DFT results

| Compound | Symmetry | Case | lab value | Theory | Remark | Result |
|---|---|---|---|---|---|---|
| Mo3ReS8 | P-6m2 | at 1.5 GPa | - | PBE+D3(BJ) | - | cell volume per atom 16.7 A^3/atom |
| Re$_{2}$Co$_{4}$TlGa | R$\bar{3}$m | keeping the Mn$_{2}$Co$_{4}$TlGa lattice | - | DFT-PBEsol | - | net magnetization 0.39 μ_B/atom |
| MoSeTe | - | nanosheet, +1.5% in-plane uniaxial strain perpendicular to the shortest lattice vector, other dimensions fixed | - | rSCAN | doubtful | CBM depth below vacuum 4.56 eV |
| YScAlN$_{3}$ | P3m1 | - | - | DFT-PBE | - | hole effective mass m$_{h}$* harmonically averaged over directions 0.430 mₑ |
| Al$_{2}$PAs | R3m | biaxially strained by -3.6% in the (11$\bar{2}$0) plane | - | PBE+D3(BJ) | - | theoretical E$_{g}$ (direct) 1.829 eV |
| Pb$_{5}$SSe$_{2}$Te$_{2}$ | R3m | - | - | DFT-PBEsol | doubtful | hole effective mass m$_{h}$* harmonically averaged over directions 0.111 mₑ |
| Sr3Ni2O5F2 | I4/mmm | - | - | PBE+U | - | net magnetization 0.17 μ_B/atom |
| TaNb$_{3}$S$_{8}$ | P2/m | biaxially strained by -2% in the (001) plane | - | PBE+D3(BJ) | - | unit-cell parameter a 5.639 Å; cell parameter along the b axis 3.259 Å; c 12.10 Å; calculated density 5.413 g/cm³; average nearest-neighbor distance ⟨d$_{NN}$⟩ 2.454 Å; shortest S nearest-neighbour distance 2.450 Å |
| CdHg$_{3}$Zn$_{2}$Te$_{6}$ | P3m1 | - | - | DFT-r2SCAN | doubtful: the gap is so narrow that the bands may be inverted | hole effective mass m$_{h}$* harmonically averaged over directions 0.079 mₑ |
| AlB$_{3}$As$_{4}$ | P$\bar{4}$3m | - | - | GFN1-xTB (tight binding) | - | cell volume per atom 15.1 A^3/atom |
| Cd₃SSeTe | P3m1 | - | - | DFT-PBEsol | - | unit-cell parameter a 4.336 Å; c 10.66 Å; calculated density 5.507 g/cm³; average nearest-neighbor distance ⟨d$_{NN}$⟩ 2.609 Å; shortest Se nearest-neighbour distance 2.620 Å; largest Se–ligand distance in the first coordination shell 2.647 Å |
| SnBi2Sb2Te7 | P-3m1 | at 1.5 GPa | - | DFT-r2SCAN | doubtful: the gap is so narrow that the bands may be crossed or inverted | theoretical energy band gap 0.07 eV |
| face-centered cubic Co | - | - | saturation moment per atom = 1.7 μB (fcc, bulk phase value) | DFT (LDA) | - | net magnetization 1.49 μ_B/atom |
| PbOsPAs | P3m1 | - | - | DFT-PBE | without LO-TO splitting | highest phonon wavenumber at q = 0 (without LO–TO splitting) 432 cm-1 |
| ScAgBr$_{4}$ | P2/m | uniaxially strained by -1.6% along [001] | - | PBE+D3(BJ) | doubtful | average electron effective mass 1.51 mₑ |
| La$_{8}$N$_{4}$S$_{3}$Se$_{3}$ | Pm | biaxially strained by -0.75% in the (001) plane | - | DFT-PBEsol | - | cell volume per atom 24.2 A^3/atom |
| Li$_{8}$SiGeO$_{8}$ | Amm2 | uniaxially strained by -0.8% along [010] | - | GLLB-SC | - | average electron effective mass 0.72 mₑ |
| HfTi$_{7}$Si$_{8}$ | Pmmm | uniaxially strained by -0.8% along [010] | - | DFT-PBEsol | - | largest Si–ligand distance in the first coordination shell 2.918 Å; average transverse strain 0.325 % |
| TiMn5Sn2 | Amm2 | -1.5% biaxial strain in the (100) plane | - | DFT-PBE | doubtful | density of states within about 0.2 eV of the Fermi energy 0.746 states/eV per atom; spin polarization P close to the Fermi level -11.24 %; largest local magnetic moment (spin contribution) 2.216 μ_B; E$_{strained}$ − E$_{unstrained}$ 5.672 meV atom⁻¹; average of the two in-plane principal stresses (tension taken as positive) -4.126 GPa |
| GeSiC$_{2}$ | P$\bar{6}$m2 | uniaxially strained by -0.5% along [0001] | - | PBE+D3(BJ) | - | hole effective mass m$_{h}$* harmonically averaged over directions 0.521 mₑ |
| BaSb$_{2}$ | C2/m | - | - | DFT-PBEsol | - | calculated density 5.979 g/cm³; average nearest-neighbor distance ⟨d$_{NN}$⟩ 3.179 Å; unit-cell parameter a 9.548 Å; cell parameter along the b axis 4.572 Å; c 4.893 Å; conventional unit-cell parameter β 97.97 degrees |
| Bi$_{2}$Te$_{3}$ | - | nanosheet | - | HSE06+D4 | - | VBM depth below vacuum 5.82 eV |
| K$_{2}$PtC$_{2}$ | P$\bar{3}$m1 | - | - | optB88-vdW | - | cell volume per atom 23.6 A^3/atom |
| AuAg2Cd | Fm-3m | - | - | WC | - | density of states within about 0.2 eV of the Fermi energy 0.277 states/eV per atom; average band velocity magnitude at E$_{F}$ 13.57 10⁵ m/s |
| Ga2PBr | R3m | - | - | PBE+D3(BJ) | - | E$_{form}$ -0.29 eV atom⁻¹ |
| palmierite-type Sr$_{3}$V$_{2}$O$_{8}$ | - | - | - | DFT-PBEsol | doubtful | hole effective mass m$_{h}$* harmonically averaged over directions 1.943 mₑ |
| 3C-SiC | - | (001)-plane biaxial strain: +1.5%, cell clamped out of plane | - | DFT-PBEsol | - | average nearest-neighbor distance ⟨d$_{NN}$⟩ 1.906 Å; shortest C nearest-neighbour distance 1.906 Å; largest C–ligand distance in the first coordination shell 1.906 Å |
| Tb2Co2NiSi4 | Cmce | - | - | DFT-PBE | - | E$_{form}$ -0.69 eV atom⁻¹ |
| BaSr2Ti3O9 | P-3m1 | - | - | DFT-PBEsol | - | E$_{form}$ -3.21 eV atom⁻¹ |
| CdSn2GeO4 | Cm | - | - | rev-vdW-DF2 | - | cell volume per atom 17.6 A^3/atom |
| Cu2Sb | P4/nmm | - | volume = 16.28 Å³/atom (diffraction) | PET-OMAD-S (machine-learned potential) | - | cell volume per atom 15.8 A^3/atom |
| TiNbN$_{2}$ | C2/m | - | - | DFT-PBEsol | - | shortest Ti nearest-neighbour distance 2.081 Å; largest Ti–ligand distance in the first coordination shell 2.158 Å |